Computed values

Task: estimate the LDA result for rhombohedral I₆Li₂Te (R-3, #148).
Answer: formation energy from the elements -1.0 eV/atom

Task: estimate the vdW-DF3-opt1 result for NiAs-type SV (P = 7.5 GPa).
Answer: density of electronic states g(E) within roughly 0.2 eV on either side of the Fermi level 0.693 states/eV per atom and average Fermi velocity 3.862 10⁵ m/s

Task: estimate the r2SCAN result for monoclinic BiMgN₄SbZn (Pc, #7) ((001) plane strained biaxially by +2%, remaining dimensions unchanged).
Answer: 50th-percentile optical transition energy 4.616 eV, strain-induced change in total energy 8.352 meV/atom and half-trace of the in-plane stress tensor (compression negative) 4.572 GPa

Q: What does PBEsol give for monoclinic CuInSe₃Zn (Cm, #8) (in the CuZnGaSe₃ lattice)?
A: The calculated bandgap energy is 0.0 eV.

Task: estimate the vdW-DF2 result for γ′-AlNi₃ (uniaxial [111] strain of -0.8%).
Answer: density of electronic states g(E) within roughly 0.2 eV on either side of the Fermi level 0.956 states/eV per atom, average Fermi velocity 2.321 10⁵ m/s, spin polarisation of the electronic states near the Fermi level -43.96 %, max. atomic spin moment ms 0.243 Bohr magnetons, strain-induced change in total energy 0.591 meV/atom and tension-positive uniaxial stress -1.958 GPa
Experimentally, unstrained AlNi3 (cubic Cu3Au type (L1_2), Pm-3m) has an ordered moment of 0.075 μB (for Ni, magnetisation).

Q: What does r²SCAN-L give for trigonal AgAuNiSb (P3m1, #156)?
A: The density of electronic states g(E) within roughly 0.2 eV on either side of the Fermi level is 0.472 states/eV per atom and the average Fermi velocity is 5.626 10⁵ m/s.

Q: What does r2SCAN give for orthorhombic AuCu₅ (Pmmn, #59) (uniaxial [001] strain of +1.5%)?
A: The first-shell Au bond distance (max.) is 2.687 Å and the avg. transverse strain εT is -0.532 %.

Task: estimate the PBEsol result for monoclinic Al₂Fe₉Ga (C2/m, #12) (C2/m ordering).
Answer: magnetic moment 1.5 μB per atom